Simulation summary

crystal & space group & system & theory & remark & calculated band gap [eV] & lab value \\
\hline
CrRu2Ga & Fm-3m & - & HSE06 & doubtful & 0.00 & - \\
GaAgCsFrF$_{6}$ & F$\bar{4}$3m & - & DD-PBE0 & - & 7.12 & - \\
Ga$_{5}$NiSc & P4/mmm & - & r²SCAN & - & 0.00 & - \\
TlGaSSe & P63mc & +3.6% biaxial strain in the (0001) plane & HSE06+D3(BJ) & - & 0.37 & - \\
trihafnium tetranitride & R$\bar{3}$m & - & r2SCAN0 & - & 2.91 & Hf3N4 (I-43d): band gap 1.8 eV (at an unstated temperature, by x-ray absorption and emission) \\
epsilon1-Cu3Ge & Pmmn & +1% biaxial strain in the (010) plane & PBEsol+D3(BJ) & - & 0.00 & - \\
SnCd$_{3}$Se$_{4}$ & I$\bar{4}$2m & +2% uniaxial strain along [100], other dimensions held & HSE06 & - & 1.57 & - \\
SnInTe & R$\bar{3}$m & - & r2SCAN0+SOC & - & 0.86 & - \\
Al$_{2}$IrRhBa & I$\bar{4}$m2 & on the lattice of BaRhIrSn2 & LDA & - & 0.00 & - \\
Sc2Si3 & Imm2 & - & r²SCAN & - & 0.00 & - \\
PdV$_{2}$N & R$\bar{3}$m & - & r²SCAN & - & 0.00 & - \\
Ag2Al2STeSe2 & C2 & - & DD-r2SCANH & - & 2.74 & - \\
GaInCu$_{2}$Se$_{4}$ & I$\bar{4}$2m & - & r2SCANh & - & 0.77 & - \\
Mo$_{3}$Ge$_{2}$Sn & P3m1 & - & HSE06 & - & 0.00 & - \\
ScYSrTe$_{4}$ & P2/m & - & HSE06 & - & 1.25 & - \\
NbPd4 & I4/m & -0.5% biaxial strain in the (001) plane & HSE06 & - & 0.00 & - \\
GaAl3N3P & Amm2 & at 10 GPa & rev-vdW-DF2 & - & 0.00 & - \\
Cd$_{3}$Mg & Pm$\bar{3}$m & - & HSE06 & - & 0.00 & Cd3Mg (DO_19, P63/mmc): band gap 0 eV (a metal, no gap) \\
L10 IrV & P4/mmm & +5.4% shear strain between [110] and [001] & LDA & - & 0.00 & - \\
BaLi$_{4}$Sb$_{2}$ & R$\bar{3}$m & - & HSE06 & - & 1.01 & - \\
Hg$_{3}$ZnSeTe$_{3}$ & R3m & - & PBE0 & - & 0.58 & - \\
Cu$_{2}$CdMg & Fm$\bar{3}$m & - & HSE06 & - & 0.00 & - \\
PtSn$_{2}$S$_{3}$Se$_{3}$ & Cm & at 1 GPa & DD-RSH-CAM & - & 1.45 & - \\
AuCuO$_{4}$Pb$_{2}$ & P4/mmm & - & HSE06 & - & 0.00 & - \\